DFT results

When rhombohedral ZnSiN₂ (R3̄m, no. 166) ([112̄0] axis strained uniaxially by -0.5%) is calculated with GGA-PBEsol, the energy relative to the unstrained cell is 0.390 meV/atom and the uniaxial stress, positive in tension is -2.434 GPa.
We ran r²SCAN on orthorhombic AuIrMoV (Pmmm, no. 47) and found that its volume is 15 Å³/atom.
When orthorhombic ordered In₀.₇₅Ga₀.₂₅Se (Cmcm, no. 63) (using the In₃GaTe₄ cell parameters) is calculated with HSE, the mean distance to the nearest neighbour is 2.633 Å and the mean distance from the Se site to its 2 nearest neighbours is 2.552 Å.
We ran PET-MAD-S 1.6+D3(BJ) (machine-learned potential) on monoclinic TiRb₂Cl₂Br₄ (C2/m, no. 12) and found that its lowest optical phonon at the zone centre (negative if imaginary) is 24.51 cm⁻¹.
When tetragonal Pt₃Au₅ (P4/mmm, no. 123) is calculated with GGA-PBEsol, the volume is 16 Å³/atom.
We ran rVV10 on TiWSSe3 (P3m1) and found that its density of states within about 0.2 eV of the Fermi level is 0.365 states/eV per atom, its shear modulus (Hill average) is 28.16 GPa, its Young's modulus (Hill average) is 69.53 GPa, its elastic constant C11 is 126.6 GPa, its elastic constant C12 is 21.77 GPa and its elastic constant C13 is 20.32 GPa.
We ran HSE06+D3(BJ) on monoclinic TiZrHfS₆ (Cm, no. 8) and found that its calculated band gap is 1.0 eV.
When monoclinic InAu₆ (C2/m, no. 12) is calculated with r²SCAN, the density is 17.08 g/cm³, the mean distance to the nearest neighbour is 2.900 Å, the lattice constant a is 9.336 Å, the lattice constant b is 4.126 Å, the lattice constant c is 6.607 Å and the β of the conventional cell is 97.81 °.
We ran HSE on trigonal YLa₃O₆ (P3m1, no. 156) and found that its calculated band gap is 5.4 eV.
When C54 TiSi₂ (under biaxial strain of -0.8% in the (100) plane) is calculated with GGA-PBEsol, the density of states within about 0.2 eV of the Fermi level is 0.358 states/eV per atom, the Drude plasma energy (mean over directions) is 5.158 eV, the resistivity times mean free path, ρλ (mean over directions) is 12.21 10⁻¹⁶ Ω m², the energy relative to the unstrained cell is 2.178 meV/atom and the mean in-plane stress, positive in tension is -3.247 GPa. As measured, unstrained TiSi2 (Fddd) has a plasma energy of 4.2 eV (optical).
We ran PET-OMAD-S (machine-learned potential) on tetragonal Cu₃Au₅ (P4/mmm, no. 123) and found that its elastic constant C44 is 44.44 GPa, its Poisson's ratio (Hill average) is 0.398, its longitudinal speed of sound in a polycrystal is 3.510 km/s, its transverse speed of sound in a polycrystal is 1.443 km/s and its elastic Debye temperature is 197.7 K.
We ran MACE-MPA-0 (machine-learned potential) on monoclinic BiSbO₄ (Cm, no. 8) and found that its lowest optical phonon at the zone centre (negative if imaginary) is 98.46 cm⁻¹.
We ran r²SCAN on tetragonal PdMoNb (P4/nmm, no. 129) and found that its volume is 16 Å³/atom.
We ran SevenNet-l3i5 (machine-learned potential) on Rb2PdF5 (P4/mmm) (-1.2% biaxial strain in the (100) plane) and found that its lowest optical phonon at the zone centre (negative if imaginary) is 46.82 cm⁻¹.
When hexagonal InVTiC (P6̄m2, no. 187) is calculated with r2SCAN+SOC, the volume is 14 Å³/atom.
When hexagonal Y₂NS (P6₃/mmc, no. 194) (using the Sc₂NS cell parameters) is calculated with HSE, the calculated band gap is 0.0 eV.
When Ca4ZnCd3Si4 (Imm2) is calculated with PET-MAD-S 1.6 (machine-learned potential), the highest zone-centre vibration of the computed cell is 320.7 cm⁻¹.
We ran vdW-DF3-opt2 on 1T-TiSe₂ (P3̄m1, no. 164) and found that its volume is 21 Å³/atom. In the lab, it shows a volume of 21.80 Å³/atom (diffraction).
When monoclinic PbGeO₄ (P2₁/c, no. 14) is calculated with HISS+SOC, the calculated band gap is 2.3 eV.
When cubic Co₂Mn (Fd3̄m, no. 227) is calculated with HSE, the energy of formation is -0.1 eV/atom.
We ran GGA-PBEsol on TiO2 (Ibam) (remark: doubtful) and found that its volume is 20 Å³/atom. As measured, TiO2 (P42/mnm) has a volume of 10.39 Å³/atom (diffraction).
We ran GGA-PBEsol on MgAg2GeS4 (I-42m) and found that its energy of formation is -0.5 eV/atom.
We ran GGA-PBEsol on tetragonal SnC (P4₂/mnm, no. 136) ([001] axis strained uniaxially by +1%) (remark: doubtful) and found that its static permittivity is 13.
We ran vdW-DF-C09 on trigonal Ga₂Ag₂LaSr (P3̄m1, no. 164) ([112̄0] axis strained uniaxially by +2.4%) and found that its density of states within about 0.2 eV of the Fermi level is 0.772 states/eV per atom and its uniaxial stress, positive in tension is 1.942 GPa.
When orthorhombic Mo₂TiTaP₄ (Amm2, no. 38) is calculated with r2SCAN+SOC, the volume is 15 Å³/atom.
We ran r²SCAN on Y2Rh2Sb (Immm) and found that its electron-phonon coupling constant λ is 0.372 and its electrons' mean free path at 300 K is 5.969 nm.
When trigonal Rh₉WCr₂ (P3̄m1, no. 164) is calculated with GGA-PBEsol, the lowest optical phonon at the zone centre (negative if imaginary) is 111.0 cm⁻¹.
We ran r2SCAN+rVV10 on tetragonal Al₂GaScN₄ (P4̄2m, no. 111) (under biaxial strain of +1.5% in the (001) plane) and found that its energy relative to the unstrained cell is 3.234 meV/atom and its mean in-plane stress, positive in tension is 3.005 GPa.
We ran r²SCAN on CsKLi2ZrSe4 (P2) (-1% uniaxial strain along [100]) (remark: without LO-TO splitting) and found that its top optical phonon is 408 cm-1.
We ran HSE on tetragonal AlB₂P₂As (I4̄m2, no. 119) (under biaxial strain of +1.5% in the (100) plane) and found that its calculated band gap is 1.2 eV.
We ran MACE-MPA-0 (machine-learned potential) on monoclinic Ge₄SnSi₂C (Pm, no. 6) (remark: doubtful: it relaxed to a cell whose proportions differ from the given one's by over 8%) and found that its bulk modulus is 67 GPa.
When LaZnSn2Si (I4mm) is calculated with MACE-MPA-0 (machine-learned potential), the energy of formation is -0.3 eV/atom.